First-principles data

GeBi2Sb2Se7 in No. 156 by LDA -> average volume per atom 25.5 Å³/atom
CdMgTe2 in P3m1 by GW (G₀W₀@PBE) -> calculated Eg 2.06 eV
Mn4Ir3RhSi4 in No. 6, uniaxial [010] strain of -0.8% by PBE -> unit-cell parameter a 6.042 angstrom, unit-cell parameter b 3.818 angstrom, lattice constant c 7.260 angstrom, theoretical density 10.03 g/cm3, mean nearest-neighbour distance 2.443 angstrom, smallest first-neighbour distance of iridium 2.349 angstrom
Rb6ScAlO6 in No. 8 by PBE -> calculated Eg 2.52 eV
ordered In0.375Ga0.5Al0.125As in No. 6, (001)-plane biaxial strain: -2% by PET-OMat-S (machine-learned potential) -> total energy per atom referenced to zero strain 7.504 meV per atom, mean in-plane stress (negative in compression) -2.328 GPa
Na2AuAgZn2 in P-6m2 by PBE -> formation energy per atom -0.12 eV per atom
ScPb2SbO6 in No. 123 by r²SCANh (remark: doubtful: the step to a band edge, which was taken from another method's bands, may not hold here) -> calculated smallest direct gap 3.420 eV
YAl2 in Fd-3m by PBEsol -> theoretical density 3.988 g/cm3, mean nearest-neighbour distance 2.919 angstrom, unit-cell parameter a 7.808 angstrom, average distance from the Y site to its 16 nearest neighbors 3.273 angstrom; vs measured: density = 3.933 g/cm³ (X-ray density), a = 7.857 Å
PdAgCu2 in No. 123 by PET-OMAD-S (machine-learned potential) -> polycrystalline shear modulus in the Voigt-Reuss-Hill approximation 48.60 GPa, E_Hill 131.5 GPa, elastic stiffness c11 203.1 GPa, elastic stiffness c12 115.5 GPa, elastic stiffness c13 137.3 GPa, elastic stiffness c33 162.1 GPa
LaRu3Si2 in No. 191, (0001)-plane biaxial strain: +2.4% by PET-OMAD-S (machine-learned potential) -> average volume per atom 16.4 Å³/atom; vs measured: unstrained LaRu3Si2 (P63/m): volume = 16.55 Å³/atom (diffraction)
La2Ni5Cu5 in No. 38 by PBE -> maximum distance from Ni to its first-shell neighbors 3.010 angstrom
CaRuO2Se in No. 123, at 5 GPa by r²SCAN (remark: doubtful) -> magnetic moment per atom 0.18 μB per atom